compound  space group  system  measured  functional  remark  result
Cd4Zn2Se3STe2  C2  -  -  evGW@r²SCAN  -  calculated bandgap energy 1.7 eV
Ba3SnO4  I4/mmm  -  -  PET-MAD-S 1.6 (machine-learned potential)  -  lowest zone-centre optic mode frequency (negative when imaginary) -364.7 cm^-1
ordered Ba0.5Sr0.5Ag2  Immm  cell parameters taken from BaSrCu4  -  PET-OMat-S (machine-learned potential)  -  lowest zone-centre optic mode frequency (negative when imaginary) -28.85 cm^-1
In3AuSb4  I-42m  -  -  PBEsol  -  mean atomic volume 33 Å3/atom
Ba2CuSe3  Immm  -  -  mBEEF  -  heat of formation -1.5 eV per atom
SnPb2SiO8  Cmmm  -  -  r2SCAN  -  calculated direct band gap 0.163 eV
ZrPd2In  Fm-3m  -  -  PET-OMAD-S (machine-learned potential)  -  compression modulus 142 GPa
BaAlAgGe2  I-4m2  -  -  LDA  doubtful: it includes the strain energy of another functional's geometry  heat of formation -0.4 eV per atom
GaSiCN  P3m1  -  -  r2SCAN  -  arithmetic mean of the Voigt and Reuss shear moduli 152.3 GPa; Hill-averaged Young's modulus 368.0 GPa; elastic modulus C11 431.1 GPa; elastic modulus C12 109.2 GPa; elastic modulus C13 74.65 GPa
LaPtGe2Al  I4mm  -  -  SevenNet-l3i5 (machine-learned potential)  -  arithmetic mean of the Voigt and Reuss shear moduli 23.30 GPa; Hill-averaged Young's modulus 64.66 GPa; elastic modulus C11 130.3 GPa; elastic modulus C12 72.37 GPa; elastic modulus C13 79.11 GPa; elastic modulus C33 141.0 GPa
MoPt2Se4Te2  C2/m  -  -  PBEsol  -  density of states within about 0.2 eV of the Fermi energy 0.393 states/eV per atom; spin polarisation of the electronic states near the Fermi level 43.86 %; maximum site-projected spin moment 2.422 μ_B
Mg4As2O  I4/mmm  -  -  MACE-MPA-0 (machine-learned potential)  -  arithmetic mean of the Voigt and Reuss shear moduli 42.69 GPa; Hill-averaged Young's modulus 108.8 GPa; elastic modulus C11 136.3 GPa; elastic modulus C12 35.01 GPa; elastic modulus C13 57.73 GPa; elastic modulus C33 155.1 GPa
B3PAsSb  P3m1  -0.75% biaxial strain in the (0001) plane  -  r2SCAN  -  calculated direct band gap 1.811 eV
HfW2AlN4  P3m1  cell parameters taken from NbW2AlN4  -  PBEsol  -  density of states within about 0.2 eV of the Fermi energy 0.526 states/eV per atom
BaCdSe2  P63/mmc  -  -  r2SCAN  -  lowest zone-centre optic mode frequency (negative when imaginary) 38.54 cm^-1
Cu2ZnGeSeSTe2  Cm  -  -  r2SCAN  without LO-TO splitting  maximum zone-center phonon frequency (no LO-TO splitting) 301 cm^-1
CuO  P42/mmc  -0.8% uniaxial strain along [100]  unstrained CuO (monoclinic tenorite, C2/c): highest zone-centre phonon 633.5 cm⁻¹ (powder, in situ Raman)  PBEsol  without LO-TO splitting  maximum zone-center phonon frequency (no LO-TO splitting) 542 cm^-1
Cu2InGaS4  I-4  -  -  HSE06  -  calculated bandgap energy 2.8 eV
YSc3Cu4Si4  C2/m  -  -  PET-OMat-S (machine-learned potential)  -  compression modulus 100 GPa
Al5P4Sb  Imm2  -  -  r2SCAN  -  directionally averaged hole effective mass (harmonic mean) 0.348 m_0
Sr2YBiO6  C2/m  -  -  AM05  -  calculated direct band gap 2.194 eV
Cs2Pd2PtSe4  Fmmm  -  -  PBEsol  -  mean atomic volume 28 Å3/atom
La4C4SO3  Cm  -  -  MACE-MPA-0+D3(BJ) (machine-learned potential)  -  mean atomic volume 19 Å3/atom
Mg2LaAg2  I4/mmm  -  -  PBEsol  -  mean atomic volume 23 Å3/atom
Ag2In  Cm  -  -  HSE06  -  calculated bandgap energy 0.0 eV
AgCuIn2Bi2  F222  -  -  MS0  -  mean atomic volume 23 Å3/atom
MgHg2ZnTeS3  Cm  -  -  HSE06  -  highest zone-center phonon frequency of the computed cell 330.7 cm^-1; energy of mixing ΔE_mix (reference states: MgHg2ZnS4 and MgHg2ZnTe4, both in space group I-42m) 25.29 meV per atom
AlAs  P42/mnm  -  AlAs (phase not stated): band gap 2.22 eV (77 K, indirect)  HSE06  -  calculated bandgap energy 2.1 eV
Hf2AlC  R3m  -  -  PET-OMAD-S (machine-learned potential)  -  lowest zone-centre optic mode frequency (negative when imaginary) 134.4 cm^-1
Mn3PdPt2Ni6  C2/m  -  -  PBEsol  -  energy of mixing ΔE_mix (reference states: MnPtNi2 and MnPdNi2, both in space group P4/mmm) -2.745 meV per atom; VRH Poisson's ratio 0.291; vL (polycrystal) 5.440 km s⁻¹; S-wave velocity of the polycrystalline material 2.953 km s⁻¹; Debye temperature (elastic) 427.7 K
Ni3Sb  I4/mmm  -  Ni3Sb (δ, Pmmn): formation enthalpy -75.3 kJ/mol  r2SCAN  -  heat of formation -0.1 eV per atom
HfMoSn  I4/mmm  cell parameters taken from HfNbSn  -  HSE06  -  lowest zone-centre optic mode frequency (negative when imaginary) 57.33 cm^-1